Simulation summary

## hexagonal WSi2 in P6222, +1% biaxial strain in the (10-10) plane
HSE results
calculated minimum direct energy gap: 1.038 eV

## cubic Be4OSe3 in P-43m, #215, +1% uniaxial strain along [110]
N12 results
calculated minimum direct energy gap: 1.696 eV

## YScGaN3 in P3m1, +1.5% uniaxial strain along [1-100], other dimensions held
ωB97X results
calculated minimum direct energy gap: 7.636 eV

## trigonal BeMgTe6Zn4 in P3m1, #156
HSE results
calculated minimum direct energy gap: 2.462 eV

## trigonal BrSSb in P3m1, #156
rev-vdW-DF2 results
calculated minimum direct energy gap: 1.329 eV
experimental value: BrSSb (Pnma): band gap 2.2 eV

## rhombohedral Cl6Na2PbSr in R3, #146
DD-RSH-CAM+SOC results
calculated minimum direct energy gap: 6.353 eV

## KSnAs in P3m1
HSE results
calculated minimum direct energy gap: 0.938 eV
hole effective mass mh* harmonically averaged over directions: 0.356 m_0
arithmetic mean of the Voigt and Reuss shear moduli: 16.18 GPa
isotropic Young's modulus in the Voigt–Reuss–Hill (VRH) scheme: 40.58 GPa
elastic modulus C11: 63.70 GPa
elastic modulus C12: 16.61 GPa

## trigonal Pb2SSnTe2 in P3m1, #156, +1.6% biaxial strain in the (0001) plane
GGA-PBEsol results
remark: doubtful: the gap is so narrow that the bands may be crossed or inverted
calculated minimum direct energy gap: 0.226 eV

## monoclinic O8TiW2 in C2/m, #12
HSE results
calculated minimum direct energy gap: 3.687 eV

## orthorhombic FrLiMgSeTe in C2221, #20
GGA-PBEsol results
calculated minimum direct energy gap: 2.364 eV

## tetragonal As2CdMgNa2 in P-4m2, #115
HSEsol results
calculated minimum direct energy gap: 0.969 eV

## MgZnSe2 in P-4m2, +1.5% biaxial strain in the (001) plane
HSE results
calculated minimum direct energy gap: 2.796 eV

## monoclinic Cd3S2Sb3Sc3Se in Cm, #8
HSE results
calculated minimum direct energy gap: 1.325 eV

## rhombohedral CaISbSr in R3m, #160
HSE12s results
calculated minimum direct energy gap: 2.061 eV

## monoclinic Pb5S2SnTe4 in Pm, #6, -3.6% biaxial strain in the (100) plane
r²SCAN+rVV10 results
calculated minimum direct energy gap: 0.405 eV

## monoclinic Al4S3Se3 in Cm, #8, +0.5% uniaxial strain along [001]
GW (G₀W₀@r²SCAN) results
calculated minimum direct energy gap: 2.809 eV